Simulation summary

## Cu4ICl3 (space group P-43m), -3% biaxial strain in the (111) plane
optB88-vdW results
average volume per atom: 21 Å^3/atom

## Fe2PtNi5 (space group P4/mmm)
EAM (force field) results
average volume per atom: 11 Å^3/atom

## Zr₄Co₇Ge₆ (space group Im3̄m, #229)
revPBE results
average volume per atom: 15 Å^3/atom

## Fe₄Ni₃ (space group Immm, #71), -3.6% biaxial strain in the (001) plane
MEAM (force field) results
average volume per atom: 11 Å^3/atom

## Li₂CdZnF₆ (space group R3, #146), +0.8% uniaxial strain along [11-20]
SevenNet-0 (machine-learned potential) results
average volume per atom: 12 Å^3/atom

## Sr₂ZrTiO₆ (space group Fm3̄m, #225)
DFT (PBE) results
average volume per atom: 13 Å^3/atom

## Li₂ClBr (space group P3m1, #156), -1% biaxial strain in the (0001) plane
PET-MAD-S 1.6 (machine-learned potential) results
average volume per atom: 22 Å^3/atom

## MoP (space group P6̄m2, #187)
AM05 results
average volume per atom: 14 Å^3/atom
experimental value: volume = 14.35 Å³/atom (diffraction)

## NiAs-type MoN
DFT (PBEsol) results
average volume per atom: 10 Å^3/atom
experimental value: MoN (P63mc): volume = 10.01 Å³/atom (diffraction)

## K₂HgF₄ (space group I4/mmm, #139)
SevenNet-0+D3(BJ) (machine-learned potential) results
average volume per atom: 20 Å^3/atom

## ZrSiO4 (space group P21/c)
MACE-MPA-0 (machine-learned potential) results
average volume per atom: 10 Å^3/atom
experimental value: ZrSiO4 (I41/amd): volume = 10.91 Å³/atom (diffraction)

## FeCoPtNi (space group Pmm2, #25)
DFT (PBEsol) results
average volume per atom: 12 Å^3/atom

## Sb (space group Pm3̄m, #221)
DFT (PBEsol) results
average volume per atom: 29 Å^3/atom
experimental value: volume = 31.55 Å³/atom (diffraction)

## HfTiGa₄ (space group Pmmm, #47)
PET-OMat-S (machine-learned potential) results
average volume per atom: 17 Å^3/atom

## GaAlAsSb (space group P3m1, #156), +0.5% uniaxial strain along [1-100]
DFT (PBE) results
average volume per atom: 27 Å^3/atom

## Cr₄MnFeB₄ (space group P4/m, #83)
DFT (PBEsol) results
average volume per atom: 9 Å^3/atom

## In2AlAs2Sb (space group P3m1), -2.4% biaxial strain in the (0001) plane
r2SCAN meta-GGA results
average volume per atom: 28 Å^3/atom

## TlGaBi₂ (space group P4/mmm, #123)
DFT (PBEsol) results
average volume per atom: 28 Å^3/atom

## BaHg2CTe (space group P3m1)
vdW-DF-C09 results
average volume per atom: 26 Å^3/atom

## Ba2Ni5Ge4 (space group C2/m), +1.6% biaxial strain in the (010) plane
DFT (PBEsol) results
average volume per atom: 19 Å^3/atom

## Cu5FBr4 (space group I4/mmm), at 9 GPa
DFT (PBEsol) results
average volume per atom: 16 Å^3/atom

## Heusler MgNi₂In, +1.5% biaxial strain in the (001) plane
AM05 results
average volume per atom: 14 Å^3/atom

## PbTaCSn (space group P3m1, #156)
DFT (PBEsol) results
average volume per atom: 21 Å^3/atom

## SrSnO3 (space group R-3)
DFT (PBEsol) results
average volume per atom: 15 Å^3/atom
experimental value: SrSnO3 (Pnma): volume = 13.13 Å³/atom (diffraction)